Compound  Symmetry  Case  observed  Functional  Remark  Result
low quartz (SiO2)  -  B_i defect, charge +1, C1 symmetry, local vibrational mode: the highest of 3  -  r²SCAN  its lab check passed, but had no case like this; the structure may be metastable in r2SCAN  isotope shift of the harmonic wavenumber (¹⁰B in place of ¹¹B at the defect's B) 50.7 cm-1; isotope shift of the harmonic wavenumber (¹⁸O in place of ¹⁶O at an O 1.30 Å from the defect's B) -20.4 cm-1
clean molybdenum (110) surface  -  reaction Hf(MeCp)2Me(OMe) → Hf(MeCp)2(OMe)* + Me* (Hf(MeCp)2Me(OMe) = methoxo(methyl)bis(methylcyclopentadienyl)hafnium), 1.12 nm² cell  -  rev-vdW-DF2//r2SCAN+rVV10  r2SCAN+rVV10 missed its lab check on barriers  transition-state energy (relative to the separated reactants) -1.44 eV
(0001) surface of wurtzite CoO bearing 5.7 bridging OH groups per square nanometre, representing cobalt native oxide  -  reaction RuCp2 → Ru(C5H5)* + C5H5* (RuCp2 = bis(cyclopentadienyl)ruthenium), 1.40 nm² cell  -  optB88-vdW//r2SCAN+rVV10  not checked against measurements; this method nearly closes the oxide's gap  reaction energy (from the separated reactants to the adsorbed products) 0.34 eV
L10 PdZn  P4/mmm  -  a = 2.899, c = 3.346 Å (diffraction)  r²SCAN  -  lattice constant a 2.8838 Å; lattice constant c 3.3491 Å
CH3C(CH3)NH adsorbed on N/Ti-terminated TiN(100)  -  -  -  detailed balance with unit sticking on optB88-vdW//rev-vdW-DF2  the same calculation in rev-vdW-DF2 missed its lab check on binding energies  log10 of the desorption rate constant in s⁻¹ (200 °C) 5.6; log10 of the desorption rate constant in s⁻¹ (300 °C) 7.5; log10 of the desorption rate constant in s⁻¹ (400 °C) 8.8
lutetium copper silicide LuCuSi  P63/mmc  r2SCAN structure  -  GGA-PBEsol  -  product ρλ of resistivity and mean free path (constant mean free path, along a) 18.1 ×10⁻¹⁶ Ω m²; product ρλ of resistivity and mean free path (constant mean free path, along c) 26.0 ×10⁻¹⁶ Ω m²; product ρλ of resistivity and mean free path (constant mean free path, from the conductivity's mean over directions) 20.1 ×10⁻¹⁶ Ω m²
amorphous HfO2 with 6.7 OH/nm²  -  reaction SiMe3(OMe) → SiMe3* + OMe* (with further changes of bonds; SiMe3(OMe) = methoxytrimethylsilane), 1.19 nm² cell  -  r2SCAN+rVV10  one patch of a glass that a learned potential made  Si-O distance at the transition state (a bond that the reaction forms) 2.00 Å; O-Hf distance at the transition state (a bond that the reaction forms) 2.10 Å; Si-O distance at the transition state (a bond that the reaction breaks) 2.41 Å; lower bound on the transition state's imaginary frequency 62 cm-1
amorphous In-Zn oxide (In:Zn = 1:3)  -  O atom (neighbours Zn at 1.97 Å (which has 4 O), Zn at 2.03 Å (4 O), In at 2.19 Å (5 O), In at 2.39 Å (6 O); H at 2.18 Å; 2.18 Å from the defect) at interstitial H (charge 0; as H on metal; nearest metals Zn at 1.7 Å, Zn at 1.9 Å, In at 2.1 Å, In at 2.7 Å and Zn at 3.1 Å)  -  HSE06 on r2SCAN geometries  a learned potential made the glass; the structure isn't a minimum in HSE06; this form is never the stable one in HSE06  isotropic ¹⁷O hyperfine coupling -43.8 MHz; principal ¹⁷O hyperfine value (smallest in size) -17.4 MHz; principal ¹⁷O hyperfine value (middle in size) -17.5 MHz; principal ¹⁷O hyperfine value (largest in size) -96.5 MHz